Simulation summary

compound & symmetry & system & functional & remark & highest phonon wavenumber at q = 0 (without LO–TO splitting) [cm⁻¹] & experiment \\
\hline
Ca₂LaBiO₆ & R3̄, No. 148 & - & DFT-HSE06 & without LO-TO splitting & 643 & - \\
K₂AgIrCl₆ & P3̄m1, No. 164 & - & SOGGA11 & without LO-TO splitting & 310 & - \\
ScB4N5 & I-4m2 & - & SevenNet-l3i5 (machine-learned potential) & without LO-TO splitting & 1095 & - \\
Lu2HfO5 & C2/c & on the lattice of Lu2TiO5 & DFT-HSE06 & without LO-TO splitting & 806 & - \\
Tl₂Ga₂S₂TeSe & Pm, No. 6 & - & PET-MAD-S 1.6 (machine-learned potential) & without LO-TO splitting & 372 & - \\
YZnPO & R3̄m, No. 166 & +2.25% shear strain between [1-100] and [11-20] & DFT-PBEsol & without LO-TO splitting & 459 & - \\
MoP2 & Cmc21 & +2% biaxial strain in the (100) plane & DFT-PBEsol & without LO-TO splitting & 499 & - \\
V₂NbFe & Fm3̄m, No. 225 & - & DFT-HSE06 & without LO-TO splitting & 272 & - \\
BaScGeF & P4/nmm, No. 129 & - & DFT-HSE06 & without LO-TO splitting & 254 & - \\
wolframite-type MgWO₄ & P2/c, No. 13 & -1% biaxial strain in the (001) plane & DFT-HSE06 & without LO-TO splitting & 950 & unstrained MgWO4 (wolframite, P2/c): highest zone-centre phonon 916.8 cm⁻¹ (298 K, highest Raman-active mode, Ag; infrared modes not listed, Raman spectroscopy) \\
rock-salt ZnTe & Fm3̄m, No. 225 & - & DFT-HSE06 & without LO-TO splitting & 42 & ZnTe (F-43m): highest zone-centre phonon 176.8 cm⁻¹ (inelastic neutron scattering at room temperature) \\
ordered InSe₀.₅S₀.₅ & Pmn2₁, No. 31 & - & DFT-r2SCAN & without LO-TO splitting & 314 & - \\
Mg₃Mn₂HgS₆ & P3m1, No. 156 & - & DFT-HSE06 & not the ground state; without LO-TO splitting & 397 & - \\
NaB₂NbO₆ & R3̄, No. 148 & - & DFT-PBEsol & without LO-TO splitting & 1210 & - \\
SnP₃ & Pmm2, No. 25 & on the lattice of SnAs3 & DFT-PBEsol & without LO-TO splitting & 332 & - \\
Au₃Ga₂B & Pmm2, No. 25 & - & DFT-PBEsol & without LO-TO splitting & 403 & - \\
Mg2HgZn2Te5 & R3m & +6.75% shear strain between [0001] and [11-20] & PET-OMAD-S (machine-learned potential) & without LO-TO splitting & 275 & - \\
BAl3Sb4 & R3m & at 1.5 GPa & DFT-r2SCAN & without LO-TO splitting & 554 & - \\
NiCu4Sn & F-43m & on the lattice of AuCu4Sn & PET-OMat-S (machine-learned potential) & without LO-TO splitting & 298 & - \\
chalcopyrite CdGeP₂ & - & - & DFT-PBEsol & without LO-TO splitting & 377 & - \\
Ta₂WTi & Fm3̄m, No. 225 & on the lattice of Ta2WCu & DFT-r2SCAN & without LO-TO splitting & 246 & - \\
TiAl₂ & Cmmm, No. 65 & -3% biaxial strain in the (100) plane, other dimensions held & DFT-HSE06 & without LO-TO splitting & 396 & - \\
Zr₅Co & P4/mmm, No. 123 & +4.5% shear strain between [100] and [001] & EAM (force field) & without LO-TO splitting & 223 & - \\
eta-Ti₃N₂ & - & - & SevenNet-0 (machine-learned potential) & without LO-TO splitting & 458 & - \\